According to LDA (VWN), the (0001) surface plane of SnCu3 (No. 194) (slab thickness = 6.4 Å) has a calculated band gap of 0.00 eV. Experiment gives bulk SnCu3 (Cmcm) a band gap of 0 eV (metallic, no gap).
At the PBE+D3(BJ) level, a germanium substitutional on gallium (Ge_Ga) (site 2 of 3) in Ga3InSe4 (No. 156) (site fraction 1/12) shows a unit cell dimension a of 3.853 angstrom, a length of lattice vector c of 16.20 angstrom, a mean dopant-site bond length (CN = 4) of 2.547 angstrom and a relative change in volume per atom of 0.507 %.
At the r²SCAN level, an antimony substitutional on arsenic (Sb_As) in NaCl-type SnAs (dopant: Sb, 6.25%) shows a DOS within ~0.4 eV of E_F of 0.331 states/eV per atom.
According to GGA-PBEsol, a neutral zirconium vacancy (V_Zr) in TiZrN2 (No. 123) (supercell of 32 atoms) has a mean outward relaxation of the nearest neighbours around the defect of 0.004 angstrom and a maximum displacement of a host atom from its unrelaxed position of 0.112 angstrom.
According to GGA-PBE, the (100) surface of Al2GaAs3 (I-4m2) (4.0 Å film) has a specific surface energy of 0.53 J/m2.
According to revPBE, the (11-20) surface of KYS2 (R-3m) (8.1 Å film) has a calculated minimum direct band gap of 2.579 eV.
According to optB88-vdW, Bi2Ca (No. 63) has a formation energy of -0.62 eV/atom.
According to BLYP, FeB-type TiSi (Pnma) (remark: doubtful: it includes the strain energy of another functional's geometry) has a formation energy of -0.54 eV/atom. As measured, TiSi (Pnma) has a formation enthalpy of -159 kJ/mol.